DFT results

When tetragonal K₂AgF₆ (I4/mmm, No. 139) is calculated with r2SCAN+rVV10, the average volume per atom is 15.1 Å^3/atom.
When orthorhombic BeHF (Cmc2₁, No. 36) is calculated with r2SCAN+rVV10, the ΔEf is -1.74 eV per atom.
We ran r2SCAN meta-GGA on tetragonal LaPaO₄ (P4/mmm, No. 123) and found that its average volume per atom is 14.0 Å^3/atom.
When rhombohedral zirconium monobromide (ZrBr) (R3m, No. 160) is calculated with GGA-PBE, the average volume per atom is 27.8 Å^3/atom. In experiments on ZrBr (R-3m), the volume is 24.86 Å³/atom (diffraction).
We ran a test of r2SCAN's magnetic order (no splitting calculated) on orthorhombic PbCu₂O₃ (Cmme, No. 67) and found that its mean altermagnetic spin-splitting energy calculated with the HSE06 hybrid functional is 0.000 eV.
When orthorhombic Na₅ScO₄ (Pmmn, No. 59) is calculated with r2SCAN meta-GGA, the average volume per atom is 14.9 Å^3/atom.
We ran r2SCAN meta-GGA on orthorhombic GdBiSc₂O₆ (Pmn2₁, No. 31) and found that its mass density is 7.16 g/cm3, its energy above the lowest-energy combination of other phases is 28 meV/atom and its crystal binding energy relative to isolated atoms is 6.31 eV per atom.
We ran GGA-PBE on Sc3B2H4 (R-3m) and found that its ΔEf is -0.69 eV per atom.
When LuTl3 (I4/mmm) is calculated with r2SCAN meta-GGA, the ΔEf is -0.12 eV per atom.
When tetragonal NiFeOF₃ (P-42₁m, No. 113) is calculated with r2SCAN+U, the largest atomic magnetic moment is 3.93 μB, the Js is 0.00 T and the E(lowest non-FM order) − E(FM) is -107 meV per magnetic atom.
We ran r2SCAN+rVV10 on the (111) cubic ScOs₂Sb surface (Fm-3m, No. 225) and found that its specific surface energy is 2.38 J m-2.
When cubic ScPd₂Ga (Fm-3m, No. 225) is calculated with GGA-PBE, the B0 is 127 GPa.
When K3NdIr2O9 (P-3m1) is calculated with r2SCAN meta-GGA (remark: 4f levels left out), the calculated minimum vertical gap between the valence and conduction bands is 0.57 eV.
We ran r2SCAN meta-GGA on La3Sn2Si (C2/m) and found that its spin polarization of the current (negative for minority spin) is 0.0 %.
When tetragonal Ru₂IrO₆ (P4₂/mnm, No. 136) is calculated with GGA-PBE, the ΔEf is -0.96 eV per atom.
We ran GGA-PBE on tetragonal Ca₂Be₄Ge₃B₆ (P4/mmm, No. 123) and found that its magnetization M is 0.00 μ_B/atom.